First-principles data

compound; space group; system; method; result; measured
Na3Cd2SbO6; C2/m; -; r²SCAN; magnetic moment 0.00 μB per atom; -
Cu4Mg7InAl4Se16; P-4; -; r²SCAN; calculated band gap 0.38 eV; -
Be18Zr19Te18; Pmm2; -; r²SCAN+rVV10; volume 21.2 Å³ per atom; -
Zn7Sb16TeF64; C2/m; -; HSE06; calculated band gap with spin-orbit coupling 2.73 eV; -
LaFe3Pt2; P6/mmm; (21-31) face; r²SCAN; work function 3.75 eV; -
Nb49Ge15; P1; spin-paired calculation; r²SCAN; volume 17.6 Å³ per atom; -
KNaSn2O2F6; Pnma; -; HSE06; "calculated least direct gap 4.91 eV; calculated band gap with spin-orbit coupling 4.91 eV; density 4.06 g/cm³; energy above competing phases 82 meV/atom"; -
CuSiAsS; R3m; -; HSE06; calculated band gap 1.03 eV; -
Y15CuTi15WO56; R-3m; -; r²SCAN; volume 11.7 Å³ per atom; -
MnIn18Ga17As35Se; Pm; -; r²SCAN+rVV10; largest atomic moment 4.13 μB; -
Sr2PI; R-3m; Sr-site Na; the study of a defect (r²SCAN, along one configuration coordinate); "width of the defect's emission band at half its height, at 300 K 0.32 eV; defect's Huang-Rhys factor 16.3"; -
Co3GaSn2; P6/mmm; -; r²SCAN; formation energy 0.01 eV per atom; -
Y2MoO6; C2; -; r²SCAN+U; volume 13.0 Å³ per atom; Y2MoO6 (C2/c): volume = 12.70 Å³/atom (diffraction)
Cu4Si5O12; I-4; -; HSE06; volume 23.9 Å³ per atom; -
AgBeAuO4; Cmme; -; r²SCAN+rVV10; volume 11.9 Å³ per atom; -
Ba3PtZrS6; Cc; Ba-site K; the study of a defect (r²SCAN, along one configuration coordinate); "room-temperature width of the acceptor's emission band 0.37 eV; defect's Huang-Rhys factor 14.9"; -